We ran PBE on WVS2Te2 [P-6m2] (remark: doubtful: it includes the strain energy of another functional's geometry) and found that its heat of formation is -0.50 eV per atom.

When W$_2$Se$_3$Te [Imm2] is calculated with PET-MAD-S 1.6+D3(BJ) (machine-learned potential), the heat of formation is -0.48 eV per atom.

When Zr$_3$Si$_5$C$_8$ [P$\bar{4}$] is calculated with LDA, the heat of formation is 0.00 eV per atom.

When TiAl [P$\bar{6}$m2] is calculated with MACE-MPA-0 (machine-learned potential), the heat of formation is -0.26 eV per atom. Experiment gives TiAl (P4/mmm) a formation enthalpy of -70.2 kJ/mol.

We ran PBE+D3(BJ) on WReSe4 [P-6m2] and found that its heat of formation is -0.31 eV per atom.

We ran PBEsol on InGaBSb$_3$ [Imm2] and found that its heat of formation is 0.24 eV per atom.

We ran MACE-MPA-0 (machine-learned potential) on In$_8$P$_7$As [R3] and found that its heat of formation is -0.09 eV per atom.

When Pt$_2$Bi [P4/nmm] is calculated with TPSS (remark: doubtful: it includes the strain energy of another functional's geometry), the heat of formation is -0.09 eV per atom.

We ran PBE on LaBiFe$_2$O$_6$ [R3] and found that its heat of formation is -1.83 eV per atom.

When GeSiN2O [Cc] is calculated with LDA, the heat of formation is -1.42 eV per atom.

We ran r2SCAN on Ta$_2$SiGe [Immm] and found that its heat of formation is -0.13 eV per atom.

We ran PBE+D3(BJ) on MgZnO2 [Cm] (Cm order with 56% unlike pairs) (remark: doubtful: it includes the strain energy of another functional's geometry) and found that its heat of formation is -2.07 eV per atom.

We ran PBE on Tb$_2$Ni$_3$Zn$_4$Ga$_5$ [Cmcm] and found that its heat of formation is -0.45 eV per atom.

We ran PET-OMAD-S (machine-learned potential) on LuIn$_3$ [Pm$\bar{3}$m] and found that its heat of formation is -0.37 eV per atom.

When Fe$_6$SnGeC$_2$ [P4/mmm] is calculated with PET-OMat-S (machine-learned potential), the heat of formation is 0.00 eV per atom.

When K$_2$VCS [P$\bar{6}$m2] is calculated with SevenNet-0 (machine-learned potential), the heat of formation is 0.31 eV per atom.